Relaxed structures from a DFT study of Ba on Si's site in ZrSiO4 (I41/amd)

They can include metastable forms and reference structures, such as a clean host or a free molecule. Learned potentials proposed many of the starting structures, and made any amorphous part.

A periodic cell (BaO64Si15Zr16, charge +2, net moment 2 μB), relaxed in HSE06 with forces of up to 0.13 eV/Å left:
96
Lattice="6.6226 -6.6226 5.988 6.6226 6.6226 5.988 -6.6226 -6.6226 5.988" pbc="T T T"
O -1.212 -1.637 2.656
O 1.217 -1.59 2.692
Si -0.014 -1.639 3.748
O 1.427 1.362 3.815
Zr 3.469 1.618 3.796
O 3.387 -2.898 4.238
O 3.407 -0.47 4.186
O -0.011 -2.89 4.802
O -0.074 -0.507 4.898
Zr -0.011 -4.945 5.297
Si 3.343 -1.656 5.283
O 4.572 -5.117 5.676
O -2.16 -4.953 5.683
O 2.126 -4.973 5.702
O 4.557 1.654 5.683
O -4.659 -5.033 5.76
O 2.063 1.643 5.765
O 2.099 -1.674 6.325
O 4.522 -1.535 6.399
Zr -0.019 -1.699 6.7
Zr 6.621 4.913 6.714
Si -3.361 -5.006 6.759
Si 3.361 -5.01 6.767
Zr 6.586 -1.272 6.837
Si 3.339 1.641 6.769
O 6.55 -6.191 6.944
O 0.019 -3.781 7.147
O 0.007 -6.202 7.161
O 6.605 0.623 7.193
O 6.637 2.953 7.206
O 3.336 -6.209 7.849
O 3.483 -3.762 7.801
O 3.33 2.864 7.835
O -3.305 -6.201 7.85
O -3.488 -3.794 7.855
O 3.375 0.432 7.851
Ba 6.917 -4.086 8.118
Zr 3.335 -8.272 8.246
Si 0.073 -4.993 8.227
Zr 3.277 -1.676 8.25
Zr -3.317 -8.291 8.275
Si 6.612 1.801 8.319
O 1.235 -8.193 8.598
O -1.229 -1.767 8.623
O 1.212 -1.74 8.614
O -1.207 -8.288 8.664
O 5.442 -1.672 8.662
O 7.813 -1.565 8.684
O -1.146 -4.98 9.299
O 1.259 -4.981 9.316
O 5.389 1.701 9.355
O 7.817 1.683 9.38
O 5.366 -5.072 9.575
Si 0.041 -8.2 9.655
Si -0.003 -1.775 9.665
Zr 3.317 1.642 9.726
Zr 3.408 -5 9.809
Si 6.615 -1.586 9.798
Zr 9.896 1.641 9.782
O 3.254 -9.529 10.173
O 3.265 -7.098 10.199
O 3.299 -2.874 10.162
O 9.939 -2.897 10.153
O 9.951 -0.468 10.154
O 3.313 -0.446 10.17
O 0.405 -9.632 10.478
O -0.014 -0.561 10.714
O -0.028 -7.108 10.837
O 0.004 -2.932 10.795
O 6.658 -2.876 10.765
O 6.575 -0.401 10.857
Zr -0.027 -11.811 10.973
Zr 0.043 -4.921 11.194
Si 3.309 -1.667 11.246
Si 9.94 -1.681 11.233
Si 3.243 -8.318 11.258
Zr 6.489 -5.046 11.3
O -0.253 -9.781 11.732
O 2.039 -4.979 11.704
O 4.459 -4.946 11.805
O 2.012 -8.291 12.342
O 4.455 -8.342 12.343
O 4.52 -1.691 12.33
O 8.722 -1.669 12.297
O 11.167 -1.674 12.298
O 2.078 -1.636 12.312
Zr 6.63 -1.672 12.72
Si 3.219 -4.963 12.813
O 6.538 -6.246 13.148
O 6.622 -3.756 13.159
O 3.218 -6.194 13.863
O 3.205 -3.751 13.886
Zr 3.333 -8.27 14.241
Si 6.61 -5.008 14.167
O 7.851 -5.139 15.207
O 5.385 -4.992 15.242

A periodic cell (BaO64Si15Zr16, charge +1, net moment 1 μB), relaxed in HSE06 with forces of up to 0.15 eV/Å left:
96
Lattice="6.6226 -6.6226 5.988 6.6226 6.6226 5.988 -6.6226 -6.6226 5.988" pbc="T T T"
O -1.219 -1.608 2.68
O 1.228 -1.584 2.715
Si -0.011 -1.634 3.754
O 1.418 1.394 3.822
Zr 3.465 1.624 3.79
O 3.378 -2.878 4.229
O 3.407 -0.453 4.188
O -0.015 -2.886 4.807
O -0.052 -0.505 4.911
Zr -0.006 -4.955 5.28
Si 3.347 -1.645 5.279
O 4.526 -5.062 5.635
O -4.566 -4.969 5.663
O -2.117 -4.958 5.697
O 2.104 -4.968 5.711
O 4.551 1.656 5.687
O 2.061 1.637 5.766
O 2.107 -1.671 6.324
O 4.529 -1.532 6.393
Si -3.347 -4.994 6.744
Zr -0.015 -1.707 6.697
Zr 6.622 5.071 6.715
Si 3.353 -5.003 6.76
Zr 6.596 -1.274 6.843
Si 3.334 1.643 6.775
O 6.621 -6.212 6.861
O 0.021 -3.791 7.145
O 0.006 -6.214 7.162
O 6.61 0.628 7.205
O 6.628 2.989 7.203
O -3.314 -6.192 7.838
O 3.326 -6.204 7.841
O -3.485 -3.791 7.848
O 3.49 -3.761 7.806
O 3.373 0.43 7.849
O 3.314 2.865 7.837
Ba 6.826 -4.193 8.095
Zr 3.345 -8.269 8.238
Si 0.068 -5.002 8.226
Zr 3.28 -1.669 8.249
Zr -3.33 -8.283 8.27
Si 6.611 1.838 8.308
O 1.236 -8.192 8.601
O -1.236 -1.806 8.599
O 1.214 -1.77 8.598
O -1.209 -8.28 8.669
O 5.439 -1.678 8.662
O 7.809 -1.617 8.678
O -1.151 -4.985 9.299
O 1.254 -4.985 9.315
O 5.388 1.712 9.351
O 7.816 1.703 9.377
O 5.338 -5.109 9.621
Si -0.009 -1.814 9.64
Si 0.042 -8.202 9.663
Zr 3.306 1.652 9.741
Zr 3.39 -5.001 9.82
Si 6.615 -1.618 9.796
Zr 9.906 1.65 9.794
O 3.279 -9.508 10.163
O 3.247 -7.084 10.2
O 3.308 -2.878 10.162
O 9.943 -2.901 10.153
O 3.324 -0.454 10.167
O 9.94 -0.474 10.152
O 0.4 -9.634 10.475
O -0.037 -0.581 10.648
O -0.025 -7.106 10.843
O 0.004 -2.944 10.78
O 6.637 -2.893 10.781
O 6.593 -0.418 10.843
Zr -0.011 -11.877 11.041
Zr 0.037 -4.897 11.224
Si 3.317 -1.672 11.247
Si 9.935 -1.685 11.234
Si 3.246 -8.307 11.254
Zr 6.482 -5.049 11.324
O -0.215 -9.78 11.746
O 2.041 -4.974 11.708
O 4.454 -4.944 11.829
O 2.022 -8.276 12.342
O 4.458 -8.328 12.335
O 2.099 -1.659 12.314
O 4.533 -1.689 12.327
O 8.71 -1.678 12.29
O 11.149 -1.685 12.304
Zr 6.631 -1.681 12.726
Si 3.211 -4.961 12.828
O 6.537 -6.253 13.165
O 6.622 -3.768 13.184
O 3.204 -6.199 13.87
O 3.214 -3.747 13.896
Zr 3.323 -8.278 14.24
Si 6.607 -5.02 14.201
O 7.857 -5.155 15.221
O 5.379 -5.008 15.261

A periodic cell (BaO64Si15Zr16), relaxed in HSE06 with forces of up to 0.17 eV/Å left:
96
Lattice="6.6226 -6.6226 5.988 6.6226 6.6226 5.988 -6.6226 -6.6226 5.988" pbc="T T T"
O -1.213 -1.602 2.685
O 1.236 -1.617 2.706
Si 0.003 -1.645 3.746
Zr 3.247 1.613 3.866
O 3.382 -2.895 4.238
O 3.374 -0.476 4.196
O -0.009 -2.891 4.809
O -0.021 -0.517 4.899
Zr -0.007 -4.953 5.302
Si 3.344 -1.663 5.286
O 4.532 -5.056 5.638
O -4.566 -4.971 5.657
O -2.126 -4.954 5.708
O 2.102 -4.968 5.716
O 4.572 1.654 5.724
O 2.128 1.634 5.84
O 2.111 -1.683 6.338
O 4.528 -1.549 6.399
Zr -0.016 -1.706 6.698
Zr 6.626 5.067 6.713
O 6.63 -6.219 6.848
Si -3.361 -4.995 6.764
Si 3.352 -5.001 6.761
Zr 6.598 -1.281 6.839
Si 3.375 1.65 6.826
O -0.027 -6.207 7.169
O -0.006 -3.789 7.158
O 6.62 0.621 7.212
O 6.625 2.984 7.215
O -3.323 -6.219 7.817
O 3.33 -6.206 7.835
O -3.506 -3.772 7.83
O 3.492 -3.756 7.802
O 3.421 0.428 7.894
O 3.371 2.872 7.891
Ba 6.679 -4.147 8.047
Zr 3.351 -8.266 8.246
Zr -3.326 -8.276 8.268
Si -0.007 -5.002 8.253
Zr 3.284 -1.665 8.264
Si 6.623 1.831 8.316
O 1.241 -8.163 8.588
O -1.236 -1.797 8.598
O 1.214 -1.776 8.6
O -1.208 -8.28 8.666
O 5.432 -1.638 8.679
O 7.804 -1.606 8.676
O -1.221 -4.983 9.321
O 1.21 -4.99 9.317
O 5.411 1.702 9.375
O 7.832 1.697 9.379
Si 0.049 -8.19 9.649
O 7.945 -5.179 9.628
O 5.305 -5.131 9.616
Si -0.011 -1.82 9.637
Zr 3.381 -5.002 9.842
Si 6.619 -1.601 9.799
Zr 9.92 1.647 9.781
Zr 3.321 1.652 9.768
O 3.283 -9.506 10.179
O 3.241 -7.09 10.199
O 3.308 -2.875 10.158
O 9.926 -2.881 10.157
O 3.315 -0.454 10.187
O 9.942 -0.464 10.16
O 0.427 -9.627 10.422
O -0.033 -0.583 10.636
O -0.026 -7.116 10.845
O 0.005 -2.94 10.785
O 6.635 -2.875 10.779
O 6.608 -0.407 10.854
Zr 0.006 -11.879 11.03
Zr 6.618 -5.054 11.242
Zr 0 -4.909 11.203
Si 9.935 -1.677 11.239
Si 3.248 -8.303 11.261
Si 3.318 -1.678 11.252
O -0.2 -9.767 11.683
O 2.047 -4.974 11.713
O 4.491 -4.949 11.822
O 2.022 -8.266 12.342
O 4.463 -8.32 12.336
O 2.098 -1.679 12.313
O 4.535 -1.697 12.325
O 8.715 -1.674 12.299
O 11.152 -1.682 12.305
Zr 6.63 -1.683 12.722
Si 3.245 -4.966 12.812
O 6.579 -6.255 13.14
O 6.656 -3.759 13.172
O 3.221 -6.202 13.865
O 3.234 -3.754 13.892
Zr 3.318 -8.296 14.246
Si 6.631 -5.021 14.173
O 7.873 -5.165 15.209
O 5.403 -5.018 15.243

A periodic cell (BaO64Si15Zr16, charge -2), relaxed in HSE06 with forces of up to 0.29 eV/Å left:
96
Lattice="6.6226 -6.6226 5.988 6.6226 6.6226 5.988 -6.6226 -6.6226 5.988" pbc="T T T"
O -1.204 -1.612 2.645
O 1.245 -1.605 2.729
Si -0.016 -1.655 3.743
O 1.482 0.993 3.953
Zr 3.374 1.567 3.981
O 3.518 -0.526 4.132
O 3.327 -2.924 4.207
O -0.012 -2.923 4.776
O -0.198 -0.559 4.926
Zr 0.002 -4.979 5.234
Si 3.297 -1.676 5.233
O 4.42 -5.134 5.544
O -2.088 -4.991 5.658
O 2.055 -4.983 5.693
O -4.537 -4.887 5.717
O 4.589 1.622 5.747
O 2.165 1.889 5.913
O 2.043 -1.634 6.251
O 4.444 -1.483 6.342
Zr 6.537 -1.61 6.517
O 6.012 -3.501 6.589
Si -3.275 -4.985 6.749
Si 3.318 -4.982 6.728
Zr -0.032 -1.707 6.721
Zr 6.619 5.12 6.681
O 6.571 -6.202 6.877
Si 3.404 1.709 6.867
O -0.016 -6.187 7.138
O -0.026 -3.776 7.141
O 6.63 0.461 7.14
O 6.643 2.898 7.172
O 3.36 -3.725 7.746
O -3.334 -6.209 7.796
O 3.369 -6.176 7.817
O -3.292 -3.771 7.833
O 3.33 0.464 7.895
O 3.482 2.912 7.933
Zr -3.308 -8.279 8.229
Zr 3.354 -8.239 8.231
Si 0.024 -4.984 8.239
Ba 7.351 -4.336 8.234
Zr 3.311 -1.656 8.229
Si 6.614 1.672 8.218
O 1.259 -8.143 8.545
O -1.19 -8.247 8.555
O -1.228 -1.715 8.621
O 1.217 -1.73 8.599
O 7.805 -1.69 8.602
O 5.369 -1.657 8.676
O -1.187 -4.975 9.321
O 1.249 -4.952 9.286
O 5.413 1.621 9.321
O 7.823 1.631 9.316
Si 0.043 -8.195 9.6
O 5.407 -5.004 9.573
Si 0.005 -1.698 9.673
Si 6.606 -1.645 9.707
Zr 9.89 1.623 9.733
Zr 3.487 -4.971 9.77
Zr 3.304 1.669 9.776
O 3.301 -2.867 10.138
O 9.905 -2.904 10.138
O 9.89 -0.491 10.111
O 3.32 -9.486 10.167
O 3.299 -7.068 10.174
O 3.269 -0.434 10.175
O 0.157 -9.443 10.555
O 0.007 -0.442 10.649
O -0.016 -7.01 10.719
O 6.704 -2.897 10.747
O 0.005 -2.875 10.78
O 6.631 -0.449 10.793
Zr -0.109 -11.568 11.16
Si 3.287 -8.284 11.237
Zr 0.07 -4.914 11.223
Si 3.301 -1.667 11.222
Si 9.926 -1.687 11.208
Zr 6.653 -5.078 11.291
O 2.102 -4.96 11.664
O 4.531 -4.982 11.793
O 2.064 -8.308 12.298
O 4.478 -8.312 12.339
O 2.104 -1.674 12.311
O 4.536 -1.683 12.267
O 8.732 -1.656 12.29
O 11.148 -1.679 12.263
Zr 6.642 -1.671 12.673
Si 3.277 -4.967 12.77
O 6.653 -6.214 13.187
O 6.619 -3.735 13.163
O 3.247 -6.199 13.825
O 3.256 -3.753 13.842
Zr 3.306 -8.287 14.215
Si 6.637 -4.96 14.219
O 5.38 -4.967 15.246
O 7.859 -4.957 15.279

A periodic cell (BaO64Si15Zr16, charge -1, net moment 1 μB), relaxed in HSE06 with forces of up to 0.18 eV/Å left:
96
Lattice="6.6226 -6.6226 5.988 6.6226 6.6226 5.988 -6.6226 -6.6226 5.988" pbc="T T T"
O -1.227 -1.603 2.706
O 1.219 -1.621 2.659
Si 0.017 -1.654 3.742
Zr 3.174 1.641 3.792
O 3.315 -2.877 4.169
O 3.337 -0.453 4.188
O 0.014 -2.912 4.785
O 0.115 -0.536 4.918
Zr 0.007 -4.977 5.238
Si 3.34 -1.675 5.244
O -4.435 -5.082 5.558
O -2.059 -4.985 5.691
O 2.103 -4.98 5.662
O 4.556 -4.904 5.721
O 4.533 1.655 5.684
O 2.108 1.647 5.828
O 2.143 -1.692 6.341
O 4.564 -1.699 6.31
Zr 6.678 -1.537 6.572
Si -3.317 -4.988 6.734
Si 3.294 -4.99 6.749
O 7.182 -3.522 6.675
Zr 0.022 -1.708 6.718
Zr 6.633 5.101 6.684
Si 3.366 1.652 6.801
O 6.69 -6.221 6.857
O 0.009 -6.196 7.145
O 0.018 -3.782 7.137
O 6.621 0.476 7.151
O 6.607 2.902 7.171
O -3.352 -6.19 7.817
O 3.307 -6.209 7.807
O -3.367 -3.745 7.771
O 3.395 0.415 7.846
O 3.338 -3.788 7.856
O 3.387 2.868 7.866
Zr -3.335 -8.259 8.232
Zr 3.324 -8.284 8.23
Si -0.041 -4.988 8.23
Ba 6.001 -4.352 8.227
Zr 3.316 -1.665 8.231
Si 6.64 1.692 8.233
O -1.236 -8.195 8.579
O 1.213 -8.245 8.581
O -1.216 -1.738 8.597
O 1.237 -1.739 8.619
O 5.441 -1.69 8.607
O 7.862 -1.653 8.658
O -1.25 -4.955 9.293
O 1.175 -4.971 9.313
O 5.434 1.637 9.327
O 7.848 1.642 9.319
Si -0.015 -8.222 9.634
O 7.87 -5.033 9.605
Si -0.001 -1.716 9.664
Si 6.642 -1.642 9.714
Zr 3.36 1.632 9.745
O 5.173 -5.532 9.79
Zr 9.947 1.659 9.76
Zr 3.188 -5.027 9.894
O 3.184 -7.112 10.143
O 9.942 -2.873 10.142
O 3.346 -0.49 10.123
O 3.311 -9.526 10.178
O 3.35 -2.91 10.153
O 9.97 -0.438 10.173
O -0.067 -9.456 10.627
O -0.001 -0.457 10.637
O 0.01 -7.015 10.741
O 6.555 -2.905 10.742
O -0.002 -2.883 10.78
O 6.629 -0.452 10.802
Zr 0.089 -11.637 11.14
Si 3.325 -8.296 11.226
Zr -0.067 -4.905 11.226
Si 3.327 -1.686 11.22
Si 9.944 -1.669 11.226
Zr 6.666 -5.062 11.315
O 2.042 -4.982 11.712
O 4.483 -4.896 11.824
O 4.556 -8.279 12.272
O 2.142 -8.158 12.311
O 2.105 -1.686 12.274
O 4.529 -1.664 12.297
O 8.712 -1.694 12.277
O 11.147 -1.669 12.309
Zr 6.616 -1.672 12.693
Si 3.249 -4.954 12.818
O 6.627 -6.227 13.191
O 6.627 -3.749 13.161
O 3.276 -6.183 13.869
O 3.222 -3.735 13.875
Zr 3.314 -8.294 14.221
Si 6.625 -4.974 14.22
O 7.878 -4.98 15.248
O 5.401 -4.973 15.28

A periodic cell (BaO64Si15Zr16, charge +4), relaxed in DD-RSH-CAM with forces of up to 0.23 eV/Å left:
96
Lattice="6.6226 -6.6226 5.988 6.6226 6.6226 5.988 -6.6226 -6.6226 5.988" pbc="T T T"
O 1.155 -1.604 2.582
O 1.387 1.364 3.649
Si 0.169 -1.606 3.839
Zr 3.523 1.619 3.845
O 3.309 -2.874 4.134
O 3.322 -0.465 4.166
O -0.015 -2.888 4.745
O 0.193 -0.479 4.961
Zr 0.018 -4.975 5.221
Si 3.314 -1.68 5.23
O 4.554 -5.07 5.629
O -2.173 -4.96 5.624
O 2.119 -4.949 5.634
O 4.607 1.653 5.688
O 2.163 1.669 5.756
O -4.714 -4.988 5.859
O 2.13 -1.727 6.34
O 4.54 -1.614 6.272
Zr 6.597 -1.444 6.619
Zr 6.695 4.809 6.608
Si -3.329 -4.999 6.739
Si 3.333 -4.997 6.71
O 6.31 -3.595 6.768
Zr 0.019 -1.675 6.782
Si 3.389 1.662 6.776
O 0.003 -6.158 7.102
O 0 -3.752 7.112
O 6.675 0.521 7.123
O 6.597 2.909 7.189
O -3.318 -6.197 7.818
O 3.225 -6.203 7.789
O 3.426 -3.804 7.807
O 3.39 0.454 7.84
O 3.415 2.88 7.838
O -3.378 -3.797 7.854
Zr -3.284 -8.293 8.207
Zr 3.158 -8.275 8.225
Si 0.029 -4.956 8.177
Ba 7.252 -4.347 8.196
Zr 3.333 -1.67 8.212
Si 6.641 1.676 8.245
O 5.693 -6.51 8.476
O -1.232 -8.186 8.573
O 1.156 -8.212 8.563
O 7.821 -1.748 8.595
O 5.435 -1.626 8.585
O -1.187 -1.618 8.663
O 1.221 -1.611 8.657
O 5.394 -7.826 8.879
O -1.147 -4.95 9.284
O 1.216 -4.94 9.271
O 5.442 1.638 9.314
O 7.841 1.649 9.308
O 5.328 -5.585 9.407
Si -0.039 -8.184 9.641
Zr 3.224 -4.995 9.71
Si 6.611 -1.669 9.686
Si 0.022 -1.582 9.729
Zr 3.372 1.641 9.694
Zr 9.907 1.637 9.71
O 3.317 -9.484 10.12
O 3.333 -2.875 10.104
O 9.942 -0.474 10.138
O 3.306 -0.438 10.142
O 3.161 -7.081 10.152
O 10 -2.891 10.167
O -0.016 -9.412 10.648
O 6.603 -3.017 10.596
O -0.002 -6.989 10.734
O 0.037 -2.839 10.778
O 6.641 -0.503 10.791
O 0.011 -0.414 10.88
Zr -0.052 -11.46 10.963
Si 3.286 -8.29 11.222
Zr 0.06 -4.937 11.182
Si 3.33 -1.669 11.182
Si 9.98 -1.672 11.236
Zr 6.657 -5.03 11.388
O 4.533 -4.962 11.624
O 2.102 -4.93 11.636
O 2.073 -8.329 12.294
O 4.513 -8.272 12.293
O 2.108 -1.672 12.259
O 4.534 -1.685 12.258
O 8.734 -1.704 12.275
O 11.188 -1.645 12.353
Si 3.328 -4.958 12.707
Zr 6.604 -1.622 12.667
O 6.643 -3.726 13.108
O 6.634 -6.16 13.179
O 3.3 -6.173 13.782
O 3.302 -3.756 13.785
Zr 3.352 -8.251 14.216
Si 6.651 -4.917 14.185
O 5.417 -4.919 15.221
O 7.853 -4.915 15.26

A periodic cell (BaO64Si15Zr16, charge +3, net moment 1 μB), relaxed in DD-RSH-CAM with forces of up to 0.10 eV/Å left:
96
Lattice="6.6226 -6.6226 5.988 6.6226 6.6226 5.988 -6.6226 -6.6226 5.988" pbc="T T T"
O 1.216 -1.656 2.641
O -1.197 -1.558 2.66
Si 0.022 -1.626 3.728
Zr 3.203 1.633 3.778
O 3.382 -2.899 4.2
O 3.335 -0.472 4.175
O 0.001 -2.865 4.786
O 0.055 -0.473 4.855
Zr -0.01 -4.952 5.253
Si 3.355 -1.67 5.256
O -4.56 -5.062 5.638
O 2.127 -4.996 5.646
O -2.141 -4.974 5.674
O 4.616 -5.048 5.713
O 4.609 1.648 5.717
O 2.241 1.634 5.808
O 2.138 -1.678 6.329
O 4.557 -1.611 6.356
Si -3.369 -4.996 6.74
Si 3.329 -5.007 6.688
Zr -0.008 -1.695 6.671
Zr 6.636 4.891 6.691
Zr 6.647 -1.303 6.849
Si 3.457 1.653 6.832
O 6.745 -6.197 6.944
O -0.083 -6.202 7.129
O -0.06 -3.79 7.115
O 6.664 0.61 7.182
O 6.627 2.927 7.175
O -3.368 -6.198 7.813
O 3.368 -6.161 7.831
O -3.446 -3.765 7.782
O 3.366 -3.802 7.797
O 3.443 0.439 7.882
O 3.422 2.865 7.883
Zr -3.328 -8.261 8.237
Zr 3.327 -8.313 8.242
Si -0.184 -4.995 8.175
Zr 3.258 -1.617 8.233
Ba 6.033 -4.262 8.269
Si 6.65 1.785 8.297
O -1.212 -8.273 8.636
O 1.208 -8.221 8.631
O -1.222 -1.751 8.588
O 1.201 -1.757 8.601
O 7.8 -1.695 8.641
O 5.442 -1.663 8.67
O -1.324 -4.978 9.291
O 1.022 -5.018 9.267
O 7.863 1.703 9.331
O 5.448 1.692 9.355
Zr 2.952 -5.009 9.612
O 7.848 -5.028 9.59
Si -0.017 -1.778 9.645
Si -0.001 -8.213 9.67
Zr 9.937 1.645 9.712
Si 6.645 -1.622 9.783
Zr 3.358 1.64 9.778
O 3.188 -7.077 10.113
O 3.272 -2.914 10.109
O 3.313 -0.492 10.142
O 9.942 -0.455 10.128
O 3.256 -9.491 10.176
O 9.93 -2.874 10.151
O 0.014 -9.68 10.526
O 4.865 -5.102 10.54
O -0.025 -0.579 10.706
O -0.012 -7.122 10.84
O 0.003 -2.95 10.757
O 6.616 -2.883 10.782
O 6.654 -0.424 10.822
Zr 0.053 -11.827 10.979
Si 3.26 -8.256 11.222
Zr -0.08 -4.936 11.196
Si 3.307 -1.71 11.209
Si 9.944 -1.66 11.218
Zr 6.904 -5.023 11.373
O 2.138 -4.985 11.6
O 0.047 -9.853 11.924
O 4.688 -4.69 11.884
O 4.492 -8.255 12.271
O 2.072 -8.182 12.322
O 2.084 -1.692 12.269
O 4.513 -1.696 12.289
O 8.745 -1.657 12.312
O 11.166 -1.651 12.288
Zr 6.618 -1.671 12.717
Si 3.252 -4.95 12.756
O 6.686 -6.232 13.143
O 6.77 -3.759 13.198
O 3.288 -6.178 13.779
O 3.27 -3.757 13.82
Zr 3.336 -8.309 14.203
Si 6.671 -5.015 14.186
O 5.429 -5.06 15.216
O 7.887 -5.103 15.242

A periodic cell (BaO64Si15Zr16, charge +2, net moment 2 μB), relaxed in DD-RSH-CAM with forces of up to 0.24 eV/Å left:
96
Lattice="6.6226 -6.6226 5.988 6.6226 6.6226 5.988 -6.6226 -6.6226 5.988" pbc="T T T"
O -1.203 -1.645 2.659
O 1.209 -1.604 2.694
Si -0.013 -1.647 3.751
O 1.415 1.366 3.805
Zr 3.474 1.618 3.814
O 3.381 -2.886 4.237
O 3.403 -0.475 4.187
O -0.012 -2.885 4.809
O -0.068 -0.514 4.894
Zr -0.012 -4.947 5.3
Si 3.343 -1.655 5.283
O 4.568 -5.102 5.673
O -2.172 -4.957 5.686
O 2.133 -4.974 5.703
O 2.098 1.64 5.747
O 4.561 1.654 5.69
O -4.657 -5.031 5.759
O 2.109 -1.672 6.327
O 4.519 -1.537 6.393
Zr -0.017 -1.702 6.699
Zr 6.623 4.884 6.712
Si -3.37 -5.004 6.76
Si 3.364 -5.007 6.764
Zr 6.588 -1.265 6.825
Si 3.338 1.645 6.771
O 6.564 -6.214 6.94
O 0.015 -3.789 7.15
O 0.006 -6.194 7.16
O 6.608 0.622 7.198
O 6.637 2.939 7.211
O 3.35 -6.201 7.845
O 3.48 -3.768 7.801
O 3.34 2.858 7.841
O -3.319 -6.194 7.851
O -3.496 -3.8 7.855
O 3.374 0.442 7.854
Ba 6.87 -4.085 8.112
Zr 3.337 -8.27 8.246
Si 0.064 -4.994 8.228
Zr 3.277 -1.673 8.248
Zr -3.318 -8.288 8.274
Si 6.613 1.792 8.321
O 1.229 -8.195 8.594
O -1.219 -1.761 8.621
O 1.205 -1.74 8.613
O -1.198 -8.282 8.658
O 5.45 -1.665 8.659
O 7.806 -1.582 8.678
O -1.147 -4.982 9.301
O 1.242 -4.983 9.316
O 5.398 1.699 9.358
O 7.809 1.685 9.382
Si 0.042 -8.199 9.648
O 5.356 -5.058 9.607
Si -0.002 -1.772 9.664
Zr 3.322 1.646 9.728
Zr 3.401 -5 9.816
Si 6.617 -1.586 9.792
Zr 9.894 1.645 9.79
O 3.255 -9.518 10.177
O 3.269 -7.102 10.197
O 3.3 -2.866 10.164
O 9.95 -2.887 10.154
O 3.309 -0.453 10.169
O 9.95 -0.475 10.156
O 0.387 -9.624 10.471
O -0.011 -0.565 10.709
O -0.024 -7.115 10.83
O 0.005 -2.929 10.789
O 6.655 -2.864 10.765
O 6.584 -0.408 10.852
Zr -0.023 -11.813 10.961
Zr 0.044 -4.917 11.19
Si 3.307 -1.665 11.246
Si 9.945 -1.68 11.234
Si 3.246 -8.313 11.258
Zr 6.482 -5.05 11.313
O -0.233 -9.777 11.724
O 2.041 -4.976 11.711
O 4.446 -4.957 11.817
O 2.02 -8.275 12.337
O 4.448 -8.334 12.344
O 4.512 -1.685 12.328
O 8.734 -1.671 12.297
O 11.165 -1.675 12.297
O 2.082 -1.644 12.309
Zr 6.631 -1.668 12.715
Si 3.215 -4.964 12.821
O 6.547 -6.237 13.145
O 6.618 -3.766 13.153
O 3.212 -6.186 13.873
O 3.208 -3.759 13.891
Zr 3.334 -8.271 14.242
Si 6.612 -5.007 14.163
O 7.841 -5.129 15.206
O 5.398 -4.998 15.24

A periodic cell (BaO64Si15Zr16, charge +1, net moment 1 μB), relaxed in DD-RSH-CAM with forces of up to 0.13 eV/Å left:
96
Lattice="6.6226 -6.6226 5.988 6.6226 6.6226 5.988 -6.6226 -6.6226 5.988" pbc="T T T"
O -1.211 -1.613 2.682
O 1.223 -1.589 2.716
Si -0.01 -1.637 3.754
O 1.404 1.401 3.808
Zr 3.462 1.624 3.805
O 3.374 -2.868 4.23
O 3.402 -0.459 4.188
O -0.013 -2.878 4.811
O -0.048 -0.511 4.907
Zr -0.01 -4.955 5.283
Si 3.348 -1.643 5.279
O 4.521 -5.053 5.641
O -4.557 -4.974 5.661
O -2.124 -4.961 5.7
O 2.111 -4.971 5.71
O 4.553 1.657 5.694
O 2.095 1.637 5.75
O 2.117 -1.669 6.325
O 4.526 -1.538 6.389
Si -3.348 -4.994 6.747
Zr -0.013 -1.71 6.695
Zr 6.622 5.062 6.712
O 6.628 -6.225 6.843
Si 3.35 -5.002 6.761
Zr 6.599 -1.271 6.833
Si 3.333 1.647 6.778
O 0.018 -3.799 7.147
O 0.006 -6.204 7.162
O 6.613 0.628 7.21
O 6.631 2.976 7.205
O -3.319 -6.186 7.838
O 3.331 -6.198 7.84
O -3.48 -3.795 7.845
O 3.484 -3.769 7.807
O 3.324 2.859 7.845
O 3.372 0.44 7.852
Ba 6.77 -4.207 8.082
Zr 3.347 -8.269 8.24
Si 0.058 -5.002 8.228
Zr 3.282 -1.667 8.248
Zr -3.329 -8.28 8.268
Si 6.612 1.831 8.31
O 1.229 -8.193 8.598
O -1.226 -1.8 8.594
O 1.209 -1.772 8.594
O -1.2 -8.272 8.664
O 5.448 -1.675 8.658
O 7.801 -1.635 8.671
O -1.156 -4.985 9.3
O 1.236 -4.986 9.317
O 5.399 1.712 9.355
O 7.809 1.705 9.378
Si -0.007 -1.814 9.633
Si 0.043 -8.2 9.658
O 5.322 -5.096 9.654
Zr 3.312 1.655 9.745
Zr 3.373 -5.002 9.833
Si 6.617 -1.618 9.791
Zr 9.908 1.653 9.798
O 3.277 -9.5 10.168
O 3.251 -7.089 10.2
O 3.308 -2.871 10.165
O 9.952 -2.891 10.153
O 3.32 -0.462 10.165
O 9.938 -0.482 10.154
O 0.382 -9.625 10.467
O -0.03 -0.59 10.638
O -0.021 -7.113 10.84
O 0.003 -2.941 10.77
O 6.633 -2.881 10.781
O 6.602 -0.425 10.838
Zr -0.005 -11.886 11.038
Zr 0.036 -4.891 11.222
Si 3.317 -1.67 11.247
Si 9.937 -1.685 11.235
Si 3.248 -8.303 11.254
Zr 6.481 -5.052 11.337
O -0.189 -9.779 11.739
O 2.043 -4.972 11.718
O 4.446 -4.953 11.843
O 2.032 -8.261 12.339
O 4.452 -8.323 12.335
O 2.105 -1.662 12.312
O 4.526 -1.684 12.324
O 8.719 -1.68 12.29
O 11.143 -1.682 12.304
Zr 6.631 -1.676 12.724
Si 3.21 -4.962 12.836
O 6.547 -6.244 13.164
O 6.617 -3.776 13.181
O 3.2 -6.19 13.879
O 3.216 -3.754 13.901
Zr 3.326 -8.279 14.237
Si 6.609 -5.019 14.2
O 7.849 -5.147 15.222
O 5.393 -5.019 15.263
